First-principles data

Compound  Space group  System  measured  Functional  Remark  Result
Th7Rh3  P6_3mc  -  -  DFT (r2SCAN)  -  density of states at the Fermi energy including spin-orbit interaction 1.06 per eV per atom
In3GaN4  Cm  Mg on Ga's site, in equilibrium with the phases into which the crystal would decompose  -  r²SCAN with HSE06 band edges  -  charge-state 0 formation energy (EF at the VB maximum) 1.29 eV; charge-state -1 formation energy (EF at the VB maximum) 1.35 eV
Al4SnSe7  Pc  vacancy on the aluminum sublattice, site 2a at 0.5 0.07 0.0, in the growth that favours it most  -  r²SCAN+rVV10 with HSE06 band edges  -  charge-state +3 formation energy (EF at the VB maximum) 1.53 eV; charge-state +2 formation energy (EF at the VB maximum) 1.83 eV; charge-state -1 formation energy (EF at the VB maximum) 3.19 eV; charge-state -2 formation energy (EF at the VB maximum) 4.47 eV; charge-state -3 formation energy (EF at the VB maximum) 6.41 eV
gadolinia  Ia-3  -  volume 15.70 Å³/atom (diffraction)  DFT (r2SCAN)  -  volume 15.8 Å3/atom
NbS3  P21/c  N on S's site, site 4e at 0.13 0.07 0.92  -  hybrid DFT (HSE06)  -  (+/0) donor level above the valence band 0.32 eV; (+/0) donor level below the conduction band 0.78 eV; (0/-) acceptor level above the valence band 0.88 eV; (0/-) acceptor level below the conduction band 0.22 eV
PtCuSn2  P-3m1  (10-11) slab, terminated by half a plane of Pt over Sn  -  DFT (r2SCAN)  -  work function 4.60 eV
Sb3Se4  C2/m  (20-1) slab, terminated by Se over Sb, Se and Sb  -  r²SCAN+rVV10  -  surface relaxation Δz of the outer Se atoms (relative to the slab center, outward positive) -0.89 Å
orthorhombic dicalcium silicide  -  (100) slab, terminated by Ca over Ca and 2 Si  -  DFT (r2SCAN)  -  directionally averaged tensile surface stress 1.1 N/m
Sr7Zr(BO3)6  R-3  zirconium-site aluminum  -  r²SCAN with HSE06 band edges  further charges may be stable  (0/-) acceptor level above the valence band 1.70 eV; (0/-) acceptor level below the conduction band 4.16 eV
trigonal magnesium antimonide  -  magnesium-site aluminum, site 2d at 1/3 2/3 0.37  -  hybrid DFT (HSE06)  -  (+/0) donor level above the valence band 0.62 eV; (+/0) donor level below the conduction band 0.00 eV
C14 HfAl2  -  neutral vacancy on the aluminum sublattice, site 2a at 0 0 0, Al-rich  -  DFT (r2SCAN)  -  ΔEf 1.76 eV
Mg2Cd2TeSe3  C2  Te vacancy  -  hybrid DFT (HSE06)  further charges may be stable  (2+/0) transition level above the valence band 1.35 eV; (2+/0) transition level below the conduction band 1.04 eV
CaAlTaO5  C2/c  aluminum-site magnesium  -  r²SCAN with HSE06 band edges  -  (0/-) acceptor level above the valence band 1.22 eV; (0/-) acceptor level below the conduction band 4.33 eV
indium titanate  Pnma  oxygen self-interstitial  -  hybrid DFT (HSE06)  -  (2+/+) double donor level above the valence band 0.80 eV; (2+/+) double donor level below the conduction band 2.89 eV; (+/0) donor level above the valence band 1.45 eV; (+/0) donor level below the conduction band 2.24 eV; (0/2-) transition level above the valence band 2.48 eV; (0/2-) transition level below the conduction band 1.22 eV
CdZn3Se4  Amm2  (001) slab, terminated by half a plane of CdZn over Se and, on the other side, terminated by half a plane of CdZn over 2 Se  -  r²SCAN+rVV10  -  surface energy γ̄ (mean of top and bottom surfaces) 0.67 J/m²; average of the principal surface stresses (mean of both faces, tension positive) -0.1 N/m
LaTa3O9  C2/m  lanthanum-site zirconium  -  hybrid DFT (HSE06)  -  (+/0) donor level above the valence band 3.79 eV; (+/0) donor level below the conduction band 0.00 eV
CuAuGa2O4  P-6m2  oxygen self-interstitial, in the growth that favours it most  -  r²SCAN with HSE06 band edges  further charges may be stable  energy of defect formation with the Fermi level at the gap centre 1.36 eV
half-Heusler TaCoSn  -  tin-site antimony, in the growth that favours it most  -  r²SCAN with HSE06 band edges  further charges may be stable  energy of defect formation with the Fermi level at the gap centre -0.52 eV
SBN50  P4/mmm  (100) slab, terminated by half a plane of O over SrNb2O2 and, on the other side, terminated by half a plane of O over BaNb2O2  -  DFT (r2SCAN)  -  surface energy γ̄ (mean of top and bottom surfaces) 1.06 J/m²; average of the principal surface stresses (mean of both faces, tension positive) 0.1 N/m
LiHg3  P63/mmc  (10-11) surface, ending in LiHg over 2 Hg  -  DFT (r2SCAN)  -  work function 3.69 eV
Sc6Sn2O  Fm-3m  (110) surface, ending in 4 Sc over Sc2Sn2O  -  DFT (r2SCAN)  -  work function 3.14 eV
Zn2TeSe  Cm  (30-1) slab, terminated by Zn over Zn3Te2Se2, from the bulk band edges  -  r²SCAN+rVV10  -  EA 3.90 eV
AgCuIn2Te4  I-4  (101) surface, ending in Ag over Te, from the bulk band edges  -  hybrid DFT (HSE06)  -  EA 4.31 eV
BiRhSe  P2_13  selenium-site nitrogen  -  r²SCAN with HSE06 band edges  -  no-phonon line energy for hole trapping by the defect in charge state -1 0.53 eV; reorganization energy for hole capture by the q = -1 defect 0.44 eV; average phonon energy ⟨ħω⟩ for hole trapping at a defect of charge -1 9 meV; lower-bound estimate of the Huang–Rhys parameter S for hole trapping in charge state -1 51.2; classical hole capture barrier from the configuration coordinate diagram (initial charge -1) 0.00 eV